r2SCANh run on SnRu2 (Pnma) finished: formation energy per atom = 0.11 eV/atom
r²SCAN run on Sr2CdTeO6 (P21/c) finished: formation energy per atom = -2.17 eV/atom
r²SCAN run on In3Rh7 (P2_1/m) finished: formation energy per atom = -0.22 eV/atom
r2SCAN+rVV10 run on Zn2MgSe3 (Cc) finished: formation energy per atom = -1.02 eV/atom
r²SCAN run on Ni12Co3Si32 (Im-3m), spin-unpolarized finished: formation energy per atom = -0.34 eV/atom
r2SCAN+rVV10 run on Cu2MnTe3 (Pmmn) finished: formation energy per atom = -0.22 eV/atom
r²SCAN run on Ni3Ti2Si (P6_3/mmc) finished: formation energy per atom = -0.64 eV/atom
r²SCAN run on SrZnSbF (P4/nmm) finished: formation energy per atom = -1.98 eV/atom
r²SCAN run on MgZr3Zn4 (Im-3m) finished: formation energy per atom = -0.24 eV/atom
r2SCANh run on Sr(N3)2 (Fddd) finished: formation energy per atom = -0.20 eV/atom [experiment: formation enthalpy = 6.8 kJ/mol]
r²SCAN run on MgY3N (Pm-3m) finished: formation energy per atom = -0.83 eV/atom
r2SCANh run on CrIn5Lu6O18 (Cm) finished: formation energy per atom = -2.87 eV/atom
r2SCAN+rVV10 run on chalcopyrite silver gallium selenide (I-42d) finished: formation energy per atom = -0.52 eV/atom [experiment: formation enthalpy = -239.4 kJ/mol (298 K, EMF)]
r²SCAN run on URu2Pt (P4/mmm) finished: formation energy per atom = -0.56 eV/atom
HSE run on GeTe7S8O32 (P1) finished: formation energy per atom = -1.00 eV/atom
r²SCAN run on VTi2C2 (C2/m) finished: formation energy per atom = -0.76 eV/atom
HSE run on inverse perovskite Ba3SiO finished: formation energy per atom = -1.27 eV/atom
HSE run on ZnMg2S3 (Cmc2_1) finished: formation energy per atom = -1.37 eV/atom
r²SCAN run on Hf2CoSi2 (C2/m) finished: formation energy per atom = -0.84 eV/atom
r²SCAN run on Mo4Hf9Ge (P6_3/mmc) finished: formation energy per atom = -0.23 eV/atom
r²SCAN run on Pb3Gd (Pm-3m) finished: formation energy per atom = -0.38 eV/atom [experiment: formation enthalpy = -180 kJ/mol (powder, direct calorimetry)]
r2SCAN+rVV10 run on Rb2Pd3S4 (Fddd) finished: formation energy per atom = -0.85 eV/atom
r²SCAN run on Bi3LaTe6 (C2/m) finished: formation energy per atom = -0.64 eV/atom
r2SCANh run on W7TaSr24O48 (P-1) finished: formation energy per atom = -2.98 eV/atom
r²SCAN run on wurtzite beryllium oxide (P6_3mc) finished: formation energy per atom = -2.97 eV/atom [experiment: formation enthalpy = -598.7 kJ/mol (bromellite, 298 K)]
r2SCAN+D4 run on Ge2Sb2S5 (P-3m1) finished: formation energy per atom = -0.21 eV/atom
r²SCAN run on Zr4AlN2 (P63/mmc) finished: formation energy per atom = -1.26 eV/atom
r2SCAN+rVV10 run on lithium scandate (I4_1/amd) finished: formation energy per atom = -3.29 eV/atom
r2SCAN+rVV10 run on PbTb2Te4 (P2/m) finished: formation energy per atom = -1.31 eV/atom
r2SCAN+U run on α-ferrous sulfate finished: formation energy per atom = -1.64 eV/atom [experiment: formation enthalpy = -1.61 eV/atom (powder, 298.15 K, enthalpy of solution)]
r²SCAN run on galenobismutite (Bi2PbS4) finished: formation energy per atom = -0.50 eV/atom
r2SCAN+U run on FeO (I4/mmm) finished: formation energy per atom = -1.42 eV/atom [experiment: FeO (wüstite, Fm-3m): formation enthalpy = -1.41 eV/atom (298.15 K, actual composition about Fe0.95O)]